{"formula": "In3PAs2", "sg": "Imm2", "xc": "GFN1-xTB (tight binding)", "remark": "without LO-TO splitting", "highest Γ-point phonon frequency [cm^-1]": 326}
{"formula": "SnK4P2", "sg": "R-3m", "xc": "revTPSS", "enthalpy of formation [eV atom⁻¹]": -0.2}
{"formula": "wurtzite indium antimonide", "sg": "P63mc", "case": "initialized in the wurtzite phase", "xc": "r²SCAN+SOC", "remark": "doubtful", "Hill-averaged shear modulus GH [GPa]": 21.16, "aggregate Young's modulus Y (VRH) [GPa]": 54.58, "C11 [GPa]": 74.28, "C12 [GPa]": 31.95, "C13 [GPa]": 22.17, "C33 [GPa]": 88.46, "expt.": "InSb (F-43m): shear modulus = 22.1 GPa (isotropic average of measured elastic constants); InSb (zincblende, F-43m): Young's modulus = 61.9 GPa (isotropic polycrystal average)"}
{"formula": "Sn3In5Au3Sb", "sg": "Amm2", "xc": "r2SCAN", "density of states N(E) averaged over approximately EF ± 0.4 eV [states/eV per atom]": 0.387}
{"formula": "Nb3AsP2", "sg": "Cm", "case": "(001) in-plane biaxial strain of +2.25%", "xc": "PET-OMAD-S (machine-learned potential)", "volume [A^3/atom]": 17}
{"formula": "Co6ScGe6", "sg": "P6/mmm", "xc": "PET-OMat-S (machine-learned potential)", "enthalpy of formation [eV atom⁻¹]": -0.4}
{"formula": "SnCO4", "sg": "R-3m", "xc": "PBEsol", "remark": "doubtful", "hole effective mass (harmonic mean over directions) [m0]": 4.316}
{"formula": "Ni5Pd3", "sg": "I4/mmm", "case": "+1% biaxial strain in the (001) plane", "xc": "PBE", "magnetic moment per atom [μB per atom]": 0.6}
{"formula": "AgCrO2", "sg": "R3m", "xc": "PBEsol", "remark": "not the ground state", "magnetic moment per atom [μB per atom]": 0.7}
{"formula": "ZrRu2PbO6", "sg": "P4/mmm", "xc": "LDA", "remark": "doubtful", "volume [A^3/atom]": 11}
{"formula": "MnCoPd3Pt3", "sg": "Pmm2", "xc": "PBE", "computed band-gap energy [eV]": 0.0}
{"formula": "TaSi5C6", "sg": "R3", "xc": "PET-OMAD-S (machine-learned potential)", "remark": "without LO-TO splitting", "highest Γ-point phonon frequency [cm^-1]": 802}